Simulation summary

HSE06 gives trigonal strontium metatantalate [#162] a mean atomic volume of 14.5 Å^3/atom. Experimentally, SrTa2O6 (Pnma) has a volume of 13.12 Å³/atom (diffraction).
HSE06 gives orthorhombic PbThTe3 [#70] a mean atomic volume of 40.9 Å^3/atom.
r2SCAN+rVV10 gives monoclinic ordered Mg0.5Zn0.5SiP2 [#7] a mean atomic volume of 19.8 Å^3/atom.
HSE06 gives monoclinic Ta7O16(BO3) [#6] a mean atomic volume of 13.5 Å^3/atom.
r2SCAN predicts that orthorhombic ordered Sr0.5Ca0.5NbO3 [#31] has a mean atomic volume of 12.7 Å^3/atom.
r2SCAN+rVV10 predicts that Cd8SbAsP2I4 [P1] has a mean atomic volume of 33.3 Å^3/atom.
HSE06+D3 predicts that rhombohedral (S12)(CO2) [#166] has a mean atomic volume of 24.5 Å^3/atom.
r2SCAN predicts that tetragonal RbBaSr3MgSbTe4 [#129] has a mean atomic volume of 38.6 Å^3/atom.
r2SCAN gives monoclinic Lu2O2(O2) [#14] a mean atomic volume of 12.1 Å^3/atom.
HSE06 predicts that tetragonal sodium metaborate [#122] has a mean atomic volume of 8.4 Å^3/atom. Experiment gives NaBO2 (R-3c) a volume of 11.08 Å³/atom (diffraction).
r2SCAN predicts that Li2CuVS4 [I-42m] has a mean atomic volume of 19.3 Å^3/atom.
r2SCAN+D4 gives HfCu [P4/nmm] a mean atomic volume of 16.6 Å^3/atom.
r2SCAN+rVV10 gives rhombohedral ordered LiIn1.75Al0.25GeSb [#160] a mean atomic volume of 25.8 Å^3/atom.
PBEsol gives rhombohedral Nb2V3Al [#166] a mean atomic volume of 14.9 Å^3/atom.
HSE06 gives hexagonal KCu2ScB2S6 [#176] a mean atomic volume of 22.2 Å^3/atom.
r2SCAN gives rhombohedral Sc2GeTe3Se [#160] a mean atomic volume of 28.7 Å^3/atom.
r2SCAN gives tetragonal LuFeCoSi2 [#119] a mean atomic volume of 14.0 Å^3/atom.
r2SCAN gives PbNd3Sn3TaO14 [C2/c] a mean atomic volume of 13.7 Å^3/atom.
r2SCAN gives Be3In2Te4 [I-4m2] (no spin) a mean atomic volume of 25.9 Å^3/atom.
r2SCAN+rVV10 predicts that monoclinic TeSe [#12] has a mean atomic volume of 27.1 Å^3/atom.
r2SCAN+U gives monoclinic calcium metavanadate [#15] a mean atomic volume of 16.7 Å^3/atom.
r2SCAN gives monoclinic Ca2YC6 [#12] a mean atomic volume of 15.0 Å^3/atom.
r2SCAN+U predicts that monoclinic Ag2BiNi2V2O8(AsO4) [#9] has a mean atomic volume of 12.7 Å^3/atom.
r2SCAN+rVV10 gives tetragonal YBiO3 [#129] a mean atomic volume of 15.5 Å^3/atom.
HSE06+D3 gives CH3BO2N2 [P21] a mean atomic volume of 8.2 Å^3/atom.
r2SCAN gives orthorhombic Ru4BeSi2 [#62] a mean atomic volume of 12.2 Å^3/atom.
r2SCAN gives monoclinic In2Ga3O7 [#11] a mean atomic volume of 11.9 Å^3/atom.
r2SCAN+U gives tetragonal Ba2FeWO6 [#139] a mean atomic volume of 13.6 Å^3/atom. Measurements on Ba2FeWO6 (I4/mmm) find a volume of 13.38 Å³/atom (diffraction).
r2SCAN predicts that NiPt3Zn2H2 [P-3m1] has a mean atomic volume of 11.2 Å^3/atom.
r2SCAN gives VMn2Co3Ge2P [Amm2] a mean atomic volume of 12.5 Å^3/atom.
r2SCAN predicts that cubic Li3Mn4CoNi4Ge4 [#215] has a mean atomic volume of 12.2 Å^3/atom.
r2SCAN gives MgCo2O4 [Imma] a mean atomic volume of 9.7 Å^3/atom.